Computed values

MgZn2O3 (space group Cm, No. 8), Cm-ordered, unlike-pair fraction 39% by DFT-PBE (remark: doubtful: it includes the strain energy of another functional's geometry) → energy relative to the Cm ordering with 44% unlike pairs -0.413 meV atom⁻¹
ordered Co2Si0.25Ge0.75 (space group P-6m2, No. 187) by DFT-PBE (remark: doubtful: the average over energy may be far from the value at the Fermi level itself, and can even change the other way) → DOS within ~0.4 eV of E_F 1.209 states/eV per atom
Hf2TiN3 (space group I4/mmm, No. 139) by DFT-PBE → ΔH_f -1.66 eV per atom
Ba2AlTaO6 (space group P4/mmm, No. 123) by DFT (LDA) → frequency of the lowest Γ-point optical mode (negative values denote imaginary frequencies) 111.7 cm^-1
Sc6InN7 (space group Immm, No. 71), uniaxially strained by -3% along [010] by DFT-PBE → volume 11.6 Å^3/atom
ordered In0.5Ga0.5Sb (space group P3m1, No. 156) by DFT-PBE → volume 33.3 Å^3/atom
Sn6O (space group P-31m), at 2 GPa by DFT-PBE → DOS within ~0.2 eV of E_F 0.542 states/eV per atom
ordered In0.5Ga0.5Se0.25Te0.75 (space group Fmm2, No. 42), pressure: 4.5 GPa by DFT-PBE → volume 26.1 Å^3/atom
Mn2NiGaN (space group P4/mmm, No. 123), sheared by +1.8% between the [001] and [100] axes by DFT-PBEsol → calculated energy gap 0.00 eV
K3Cu3As2 (space group R-3m, No. 166), biaxial ε_∥ = -1.5%, (0001) plane by GLLB-SC → calculated minimum direct band gap 2.971 eV
dyscrasite (Ag3Sb) (space group Pmm2, No. 25) by PW91 → DOS within ~0.2 eV of E_F 0.295 states/eV per atom, average electron speed at the Fermi level 8.714 10⁵ m/s
ZrSi2Ge3 (space group I-4m2) by DFT-PBEsol → volume 23.5 Å^3/atom
Pt2Al9 (space group P2_1/c, No. 14), biaxial ε_∥ = +0.75%, (001) plane by DFT-PBEsol (remark: doubtful) → E_strain 1.407 meV atom⁻¹
CrMoCN (space group P3m1) by DFT-HSE06 → calculated energy gap 0.00 eV
CSi2 (space group C2/m, No. 12) by DFT-PBE → minimum distance from Si to its nearest neighbors 1.935 angstrom, distance from Si to its farthest first-shell neighbor 1.955 angstrom
CdZnSi2O6 (space group C2/c) by DFT-PBE → average electron effective mass 0.39 m0
ordered Sn0.75Si0.25O2 (space group Cmmm, No. 65), biaxial ε_∥ = +3%, (100) plane by PBE+D3(BJ) (remark: doubtful: the gap is so narrow that the bands may be inverted) → average electron effective mass 0.13 m0
BaSrTi2O6 (space group Pm), -3% uniaxial strain along [100] by revPBE → calculated energy gap 1.80 eV; vs expt.: Ba0.5Sr0.5TiO3 (alloy, Pm-3m): optical gap = 3.96 eV (film)
NbP (space group Fm-3m) by DFT-PBE → ΔH_f -0.64 eV per atom
SrPbSe2 (space group R-3m, No. 166) by WC → calculated energy gap 1.36 eV
Bi3Te2Se (space group P3m1, No. 156), uniaxially strained by -3% along [1-100] by DFT (LDA) → volume 31.1 Å^3/atom
ZnCuTe2 (space group P4/mmm) by MACE-MPA-0 (machine-learned potential) → volume 22.2 Å^3/atom
Cd2SnS3 (space group P-3m1, No. 164) by DFT-r2SCAN → frequency of the lowest Γ-point optical mode (negative values denote imaginary frequencies) 53.96 cm^-1
NbVSi4 (space group F222, No. 22), pressure: 2.5 GPa by DFT-PBE → calculated energy gap 0.00 eV
PtPd (space group Pm-3m, No. 221), using the CoPd cell parameters by DFT-PBEsol → DOS within ~0.2 eV of E_F 0.895 states/eV per atom, average electron speed at the Fermi level 6.265 10⁵ m/s
InTe, sheet, using the InSe cell parameters by HSE06@PBE → calculated minimum direct band gap 2.269 eV
ordered Hf0.4Zr0.6N (space group R-3m, No. 166) by PET-OMAD-S (machine-learned potential) → elastic stiffness c44 188.8 GPa, Poisson's ratio (Voigt–Reuss–Hill average) 0.261, polycrystalline longitudinal sound velocity 6.659 km/s, polycrystalline transverse sound velocity 3.788 km/s, elastic-constant Debye temperature T_D 553.7 K
CrVSe4 (space group Imma, No. 74) by DFT-HSE06 → net spin moment 0.60 μ_B/atom
BiSi3 (space group Im-3m, No. 229), (001) in-plane biaxial strain of +2%, no out-of-plane cell relaxation by LDA (VWN) → DOS within ~0.2 eV of E_F 0.570 states/eV per atom
ordered In0.8Ga0.2P0.2As0.8 (space group I4mm, No. 107) by PET-OMat-S (machine-learned potential) → volume 22.8 Å^3/atom
MnCo3PtNi3 (space group P-4m2, No. 115) by MACE-MPA-0 (machine-learned potential) → bulk elastic modulus 185 GPa
AlB2-type CrB2, pressure: 16 GPa by DFT-r2SCAN (remark: doubtful) → volume 7.4 Å^3/atom; vs expt.: CrB2 (P6/mmm) at ambient pressure: volume = 7.82 Å³/atom (diffraction)